Simulation summary

Sc₂Se (P6₃/mmc), (101̄1) surface, 8.9 Å thick film | SOGGA | work function: 3.38 eV
Fe₂Ge, (110) surface slab, approximately 11 Å thick, with Co on the outermost Fe sites | DFT-PBEsol | work function: 4.72 eV
HgCdMg₂Se₄ (Cm) | DFT-PBEsol | bulk modulus: 49 GPa
AlInCu₂O₄ (Pmma), point defect Pb_Cu (site 1 of 2), site fraction 1/8 | PET-MAD-S 1.6 (machine-learned potential) | substitution energy: 0.99 eV
YbNi4Au (F-43m), neutral Yb vacancy, 24-atom cell, from the pure elements | MACE-MPA-0 (machine-learned potential) | formation energy: 3.92 eV
MgRh2, (10-10) film, about 13 Å thick, with In for the outermost Mg | DFT-HSE06 | work function: 4.46 eV
ZrCa₆Se₈ (Fm3̄m), point defect Hᵢ×, 30-site supercell | MVS (remark: doubtful: the moment doesn't fit the electron count, so bands are partly filled on this k-mesh) | net spin moment of the cell: 0.555 μB | largest spin moment on one atom: 0.171 μB
Ca2Hg2Zn3S7 (Cm) | MACE-MPA-0 (machine-learned potential) | elastic Debye temperature: 199.0 K
Ga₂PdIrLa (P4/nmm), (100) surface, 6.4 Å thick film | DFT-r2SCAN | surface energy: 1.21 J/m²
CrPd2O6, neutral Cr-on-Pd antisite in a sheet, 27-atom cell | DFT-r2SCAN (remark: doubtful) | ionization potential: 7.58 eV
TaMoSi (P-62m), (10-10) surface, 17.9 Å film | DFT-PBEsol | surface energy: 3.03 J/m²
FeSrN₂ (P2₁/c), (001) surface, 12.3 Å thick film | DFT (LDA) | work function: 2.57 eV
Zr6CN2 (P-31m), (10-10) surface, 4.9 Å film | DFT-r2SCAN | work function: 3.03 eV
Ni₃Pd₂ (R3̄m) | PBEsol+DMFT | calculated band gap: 0.00 eV
wolframite-type MoMgO₄, (001) surface, 7.3 Å thick film | HISS | calculated band gap: 4.81 eV [observed: bulk MoMgO4 (C2/m): band gap 4.97 eV (single crystal, optical absorption edge)]
Cu2ZnGa2Se4S (Cm) | DFT (LDA) | volume: 20.5 Å³ per atom